Crystal  Symmetry  System  measured  Method  Mean atomic volume [Å³ per atom]
alpha-PbO2-type tin(IV) oxide  Pbcn, orthorhombic  -  SnO2 (P42/mnm): volume = 11.91 Å³/atom (diffraction)  PET-MAD-S 1.6 (machine-learned potential)  11.9
AlNi6Pd  P4/mmm, tetragonal  -  -  PBEsol  11.2
4H-SiC  P63mc  -  SiC (R3m): volume = 10.36 Å³/atom (diffraction)  PBEsol  10.4
zinc-blende Sn0.5Ge0.5  -  -  -  PBE  29.9
ordered MoS0.5Se1.5  P-3m1, trigonal  P-3m1 ordered phase, 20% dissimilar pairs  -  PET-OMat-S+D3(BJ) (machine-learned potential)  19.1
HfO9Si3Sr  P-6c2, hexagonal  -  -  r²SCAN  13.6
AlGaInP3  Cm, monoclinic  -1.5% axial strain in the [010] direction  -  PBE  22.4
ordered BaZr0.5Hf0.5O3  P4/mmm, tetragonal  -  -  SevenNet-l3i5+D3(BJ) (machine-learned potential)  14.9
tungsten(IV) sulfide  P63/mmc, hexagonal  +1.5% axial strain in the [1-100] direction  unstrained WS2 (P63/mmc): volume = 17.68 Å³/atom (diffraction)  GFN1-xTB (tight binding)  17.2
diamond cubic elemental tin  -  -  volume = 34.19 Å³/atom (diffraction)  PBEsol  34.8
SiSb  P6/mmm  -  -  r²SCAN  22.6
Si2CGe  R3m  +1% biaxial strain in the (0001) plane  -  PET-OMat-S (machine-learned potential)  15.5
Fe5Ni2Pt3  P4/mmm, tetragonal  -  -  PET-OMat-S (machine-learned potential)  12.7
ScInGaN3  Imm2  -2.4% biaxial strain in the (001) plane  -  PET-OMat-S (machine-learned potential)  13.8
Ga8N5P3  P3m1, trigonal  -  -  PBE+D3(BJ)  16.4
Ge2SSe  R-3m  at 0.5 GPa  -  PBE  21.7
zinc-blende Si0.5Ge0.5  -  biaxial ε_∥ = -1.2%, (110) plane  -  GFN1-xTB (tight binding)  22.8
rock-salt titanium(IV) carbide  Fm-3m, cubic  -  volume = 10.13 Å³/atom (diffraction)  WC  10.0
Cd2HgSTe2  Imm2, orthorhombic  +1.6% axial strain in the [001] direction  -  r²SCAN  32.0
Ru2Al3  P63/mmc  -  -  PBE  15.8
η-Cu2In  P63/mmc, hexagonal  -  -  PET-OMat-S (machine-learned potential)  15.4
PbMgSSe  R3m  at 2 GPa  -  PBE  26.9
BiNbSe4  P-6m2  -  -  PBE+D3(BJ)  24.0
Co2Cu2Ni3  R3m, rhombohedral  biaxial ε_∥ = -2%, (0001) plane  -  EAM (force field)  10.9
ordered Ge0.5Si0.5C  P3m1, trigonal  -  -  r²SCAN  11.2
ReS2Se2W  P-6m2, hexagonal  -  -  rev-vdW-DF2  19.5
KLaNb2O6  P4/mmm, tetragonal  -  -  PBEsol  12.9
ordered Sn1.5Ge0.5C  I-4m2, tetragonal  +1.5% axial strain in the [110] direction  -  PBE  20.3
BiSb3SeTe5  Cm  -3% biaxial strain in the (100) plane  -  SevenNet-0+D3(BJ) (machine-learned potential)  30.3
RbYCdN2  P-4m2  -  -  PBEsol  22.9
Fe2Si2Y  I4/mmm, tetragonal  -  -  r²SCAN+rVV10  14.6
CsRbSr2I6  P4/mmm  -  -  PET-OMat-S+D3(BJ) (machine-learned potential)  51.5